TiRu2IrAl2 in Cmmm
functional: WC
near-Fermi-level density of states (DOS, window half-width ≈ 0.2 eV): 0.405 states/eV per atom

ScAl4N5 in I-4m2
functional: AK13
ε∞ (isotropic average): 4.608
long-wavelength index of refraction (isotropic average): 2.147
refractive index difference ne − no: 0.024
experimental value: Al0.8Sc0.2N (wurtzite, P63mc): refractive index 2.124 (film, at 1550 nm, in the basal plane, prism coupling)

Ba2FeInO6 in Fm-3m
functional: MACE-MPA-0 (machine-learned potential)
remark: not the ground state
lowest optical-branch frequency at the BZ center (negative for an imaginary mode): 92.87 1/cm

MgO2 in Pa-3, -4.5% biaxial strain in the (001) plane, other dimensions held
functional: HISS
calculated band gap: 8.31 eV
experimental value: MgO2 (Pa-3): optical gap 4.41 eV (nanostructure, UV-Vis absorption)

Al2Si2S3O3 in P1
functional: vdW-DF3-opt1
average volume per atom: 14.4 A^3/atom

Au2AgIn in P4/mmm
functional: PET-MAD-S 1.6 (machine-learned potential)
lowest optical-branch frequency at the BZ center (negative for an imaginary mode): 54.12 1/cm

BNbO4 in F-43m, +2% isotropic strain within the (001) plane
functional: r2SCAN+D3(BJ)
static k value: 5.6

Ca3AlO in Pm-3m, -1% uniaxial strain along [110]
functional: HSE
lowest optical-branch frequency at the BZ center (negative for an imaginary mode): 151.6 1/cm

FeNi2Te4 in C2/m, +1% isotropic strain within the (001) plane
functional: r2SCAN+rVV10
calculated band gap: 0.00 eV

delafossite copper aluminum dioxide in R-3m
functional: MS-PBEl
calculated band gap: 2.03 eV

CoNiTe2O2 in P4mm, +2.4% biaxial strain in the (001) plane
functional: r²SCAN
remark: doubtful: the cells may be in different spin or electronic states, so their differences needn't come from the stated change; without LO-TO splitting
top zone-centre optical mode: 548 1/cm

Cd6S5Te in P3m1
functional: GGA-PBEsol
lowest optical-branch frequency at the BZ center (negative for an imaginary mode): 20.22 1/cm
average lattice thermal conductivity at 300 K: 4.224 W/mK
basal-plane (⊥ c) lattice thermal conductivity at T = 300 K: 4.920 W/mK
directionally averaged lattice thermal conductivity at 300 K without isotope scattering: 4.350 W/mK

tetragonal silver gallium disulfide
functional: BEEF-vdW
average volume per atom: 22.6 A^3/atom
experimental value: volume 21.30 Å³/atom (diffraction)

CaGa3Al in I4mm
functional: OFR2
near-Fermi-level density of states (DOS, window half-width ≈ 0.2 eV): 0.183 states/eV per atom

Na4AuCl3 in Pm-3m
functional: r²SCAN
ΔEf: -1.57 eV atom⁻¹

CrVO4-type indium orthovanadate
functional: GGA-PBEsol
average volume per atom: 13.6 A^3/atom
experimental value: volume 13.53 Å³/atom (diffraction)